DFT results

Calculations on DyCoSi (space group P4/nmm) with r2SCAN yield a formation energy of -0.65 eV/atom.

Experiment gives CaTe (Fm-3m) a volume of 31.93 Å³/atom (diffraction). Calculations on B1 CaTe with MS1 yield a volume of 33.3 Å³/atom.

Experimentally, unstrained PdTe2 (P-3m1) has a volume of 23.90 Å³/atom (113 K, diffraction). With MS1, we obtain for PdTe2 (space group P-3m1) (+2% uniaxial strain along [11-20]) a volume of 24.1 Å³/atom.

Calculations on InGa2AlSb2As2 (space group Cm, #8) with SevenNet-0 (machine-learned potential) (remark: without LO-TO splitting) yield a highest zone-center phonon of 296 cm-1.

With HSE06, we obtain for RbNiAsF6 (space group P3) (on the lattice of RbNiSbF6) a calculated band gap of 5.44 eV.

With LDA, we obtain for Sc3AuZn3Si2 (space group P-62m, #189) a volume of 16.1 Å³/atom.

Calculations on Rh3In (space group Pm-3m, #221) with r2SCAN yield a density of 11.65 g/cm³, a mean distance to the nearest neighbour of 2.773 Å, a lattice constant a of 3.922 Å and a mean distance from the Rh site to its 12 nearest neighbours of 2.773 Å.

With rev-vdW-DF2, we obtain for HfTaB4 (space group Immm, #71) a density of states within about 0.2 eV of the Fermi level of 0.230 states/eV per atom.

With r2SCAN, we obtain for Fr2LuAgI3Br3 (space group Fmm2, #42) a formation energy of -1.71 eV/atom.

Calculations on Ti4AlN2S (space group P-6m2) with MACE-MPA-0 (machine-learned potential) yield a bulk modulus of 168 GPa.

Calculations on cubic Laves phase NdIr2 with PBEsol (remark: without LO-TO splitting) yield a highest zone-center phonon of 222 cm-1.

Measurements on CdSiAs2 (chalcopyrite, I-42d) find a band gap of 1.52 eV (300 K, direct, undoped). With r2SCAN, we obtain for chalcopyrite CdSiAs2 (+3% shear strain between [110] and [001]) a calculated band gap of 1.02 eV.